Simulation summary

monoclinic TiZrO4 (001) (P2/c, No. 13), 7.6 Å slab | PBE+U | theoretical smallest direct gap: 2.511 eV [lab value: bulk TiZrO4 (alloy, Pbcn): band gap = 3.65 eV (diffuse reflectance at room temperature)]
TiWO5 (Pmn21), (100) surface, 7.6 Å film | HSE03 | theoretical smallest direct gap: 3.582 eV
rhombohedral Sn3S2Se4 (R3, No. 146), two-dimensional (2D) nanosheet, 2L | r²SCAN | theoretical smallest direct gap: 1.250 eV
A-type Y2O3 (P-3m1), (11-20) surface, 3.6 Å film | GGA-PBE | theoretical smallest direct gap: 3.083 eV [lab value: bulk Y2O3 (Ia-3): band gap = 5.6 eV (approximate)]
MgZnO2 (R3m) | HSE06@PBE | theoretical smallest direct gap: 3.351 eV [lab value: MgZnO2 (alloy, P63mc): band gap = 4.5 eV (film)]
SnSSe (P21/m), sheet, 1 layer | PBE+D3(BJ) | theoretical smallest direct gap: 1.098 eV
monoclinic HfS3 (P21/m, No. 11), two-dimensional (2D) nanosheet, 1 layer thick | HSE06@PBE | theoretical smallest direct gap: 2.081 eV [lab value: HfS3 (monoclinic ZrSe3-type, P21/m): smallest direct gap = 2.3 eV (nanostructure, UV-vis-NIR absorption)]
tetragonal SnZr2SiO8 (100) (I-4m2, No. 119), 3.4 Å slab | HSE06@PBE | theoretical smallest direct gap: 4.309 eV
MgZnSe2 (P3m1), (11-20) surface, 6.2 Å film | GGA-PBE | theoretical smallest direct gap: 2.353 eV
monoclinic Rh3LiNa2O6 (010) (C2/m, No. 12), 14.1 Å slab | r²SCAN+D3(BJ)-ATM | theoretical smallest direct gap: 0.240 eV
rhombohedral ZnBe3S2Te2 (11-20) (R3m, No. 160), 9.6 Å slab | r²SCAN | theoretical smallest direct gap: 2.678 eV
AlN, (110)-oriented film, ~11 Å thick | HSE06@PBE | theoretical smallest direct gap: 4.049 eV
GeSb2Se2Te2 (R3m), sheet, 1 layer | DFT-LDA | theoretical smallest direct gap: 0.527 eV
6H-ZnS (P63mc) | HSE06@PBE | theoretical smallest direct gap: 3.349 eV [lab value: band gap = 3.84 eV (6H)]
PbSnSTe (R3m), (11-20) surface, 6.5 Å film | HSE | theoretical smallest direct gap: 0.840 eV
monoclinic SnGe2O6 (C2/c, No. 15) | GGA-PBE | theoretical smallest direct gap: 2.324 eV
tetragonal HfO2 (100), 10.8 Å slab | GGA-PBEsol | theoretical smallest direct gap: 3.846 eV [lab value: bulk HfO2 (phase not stated): smallest direct gap = 5.9 eV]
rhombohedral WLa2O6 (11-20) (R-3, No. 148), 9.6 Å slab | HSE06@PBE | theoretical smallest direct gap: 4.795 eV
wurtzite GaN (P63mc) | GGA-PBE | theoretical smallest direct gap: 1.740 eV [lab value: band gap = 3.5 eV (wurtzite)]
Ga4AlPAs4 (I-4m2) | HSE | theoretical smallest direct gap: 1.860 eV
orthorhombic MgGeN2 (Pna21, No. 33) | HSE06@PBE | theoretical smallest direct gap: 4.074 eV [lab value: MgGeN2 (Pna21): band gap = 4.28 eV (film, optical transmittance)]
4H-SiC (P63mc, No. 186) | HSE06@PBE | theoretical smallest direct gap: 4.425 eV [lab value: SiC (3C, F-43m): smallest direct gap = 6.0 eV (298 K)]
rhombohedral SnPbTe2 (11-20) (R-3m, No. 166), 4.6 Å slab | GGA-PBE | theoretical smallest direct gap: 0.992 eV
monoclinic Bi2O2ClBr (P21/m, No. 11), two-dimensional (2D) nanosheet, 1 layer thick | HSE06@PBE | theoretical smallest direct gap: 3.611 eV
Al2AsSb (R3m) | GGA-PBEsol | theoretical smallest direct gap: 0.412 eV
trigonal WSSe (P-3m1, No. 164), two-dimensional (2D) nanosheet, 1 layer thick | optB88-vdW | theoretical smallest direct gap: 1.848 eV [lab value: WSSe (alloy, P63/mmc): optical gap = 1.77 eV (1 layer, micro-photoluminescence peak)]
monoclinic AlB3N3P (010) (Cm, No. 8), 4.2 Å slab | HSE06@PBE | theoretical smallest direct gap: 1.537 eV
α-quartz GeO2 (0001) (P3221, No. 154), 7.6 Å slab | HSE06@PBE | theoretical smallest direct gap: 4.679 eV [lab value: bulk GeO2 (hexagonal, quartz type, P3121): band gap = 6.6 eV]
rhombohedral SnPbSeTe (11-20) (R3m, No. 160), 6.6 Å slab | GGA-PBE | theoretical smallest direct gap: 0.563 eV
rhombohedral Cs2FI (11-20) (R-3m, No. 166), 7.2 Å slab | HSE06@PBE | theoretical smallest direct gap: 4.176 eV
monoclinic AlInO3 (Cc, No. 9) | PBE+D3 | theoretical smallest direct gap: 2.225 eV
Sn2AsPCl2 (Pm) | SCAN | theoretical smallest direct gap: 1.750 eV